Simulation summary

Task: estimate the SCAN result for Sb2GaP3 (R3, rhombohedral) (remark: doubtful: it includes the strain energy of another functional's geometry).
Answer: formation energy per atom 0.21 eV/atom

Q: What does optB88-vdW give for Ti6PdSn2 (P-62m, hexagonal) (remark: doubtful: it includes the strain energy of another functional's geometry)?
A: The formation energy per atom is -0.24 eV/atom.

Q: What does PET-OMat-S (machine-learned potential) give for CoPt3 (I4/mmm, tetragonal)?
A: The formation energy per atom is -0.05 eV/atom.

Task: estimate the r2SCAN result for chalcopyrite AgInTe2.
Answer: formation energy per atom -0.37 eV/atom
Experimentally, AgInTe2 (I-42d) has a formation enthalpy of -115 kJ/mol, or -0.298 eV per atom (at 298 K, by electromotive force measurements).

Task: estimate the r²SCAN+SOC result for MoVC (I-42d).
Answer: formation energy per atom -0.28 eV/atom

Task: estimate the LDA result for xenotime-type LuPO4.
Answer: formation energy per atom -3.32 eV/atom
In the lab, it shows a formation enthalpy of -1956 kJ/mol, or -3.378 eV/atom (powder, 298.15 K, oxide-melt solution calorimetry).

Q: What does r²SCAN+SOC give for LaAgSeS (P3m1)?
A: The formation energy per atom is -1.54 eV/atom.

Q: What does HSE06 give for Hf2SnNbO8 (Cmm2, orthorhombic)?
A: The formation energy per atom is -2.81 eV/atom.

Task: estimate the LDA result for ZnAgIn2Al6 (Amm2).
Answer: formation energy per atom 0.06 eV/atom

Task: estimate the HSE06 result for Mo3Ge (P4/mmm, tetragonal).
Answer: formation energy per atom 0.13 eV/atom
As measured, Mo3Ge (Pm-3n) has a formation enthalpy of -0.0544 eV/atom.

Task: estimate the LDA result for lithium niobate-type MgTiO3 (remark: doubtful: it includes the strain energy of another functional's geometry).
Answer: formation energy per atom -3.28 eV/atom
In the lab, MgTiO3 (R-3) shows a formation enthalpy of -3.2597 eV/atom (298.15 K, solution calorimetry).

Task: estimate the PBEsol result for AlAsO4 (F-43m, cubic).
Answer: formation energy per atom -1.96 eV/atom
When AlAsO4 (P3121) is measured, the formation enthalpy is -1431.1 kJ/mol, or -2.4721 eV/atom (298.15 K).

Q: What does OFR2 give for LaPt2CuSi2 (P-3m1) (remark: doubtful: it includes the strain energy of another functional's geometry)?
A: The formation energy per atom is -0.85 eV/atom.

Q: What does HSE06 give for Al6P2AsSb3 (P3m1)?
A: The formation energy per atom is -0.41 eV/atom.

Task: estimate the r2SCAN result for LiInO2 (R-3m, rhombohedral).
Answer: formation energy per atom -1.97 eV/atom

Q: What does PBEsol give for ZrZnGa2 (P4/mmm, tetragonal)?
A: The formation energy per atom is -0.54 eV/atom.

Task: estimate the HSE06 result for CdZr3N (Pmmm, orthorhombic).
Answer: formation energy per atom -0.85 eV/atom

Q: What does PET-OMAD-S (machine-learned potential) give for Al3As2N (Cmc2_1, orthorhombic)?
A: The formation energy per atom is -0.66 eV/atom.

Task: estimate the MACE-MPA-0 (machine-learned potential) result for MgGa2Ge2 (I4/mmm, tetragonal).
Answer: formation energy per atom 0.09 eV/atom

Q: What does LDA give for BaCdO2 (R-3m, rhombohedral)?
A: The formation energy per atom is -1.94 eV/atom.

Task: estimate the LDA result for Ga2Al2PAs3 (Fmm2, orthorhombic).
Answer: formation energy per atom -0.43 eV/atom

Task: estimate the HSE06 result for MgPb2Sn2S5 (R3m, rhombohedral).
Answer: formation energy per atom -0.64 eV/atom

Task: estimate the PET-OMAD-S+D3(BJ) (machine-learned potential) result for KGaGeS4 (I-4).
Answer: formation energy per atom -0.84 eV/atom

Task: estimate the r²SCAN+D3(BJ)-ATM result for Ca2Al7GaO14 (P1, triclinic) (remark: doubtful: it includes the strain energy of another functional's geometry).
Answer: formation energy per atom -3.21 eV/atom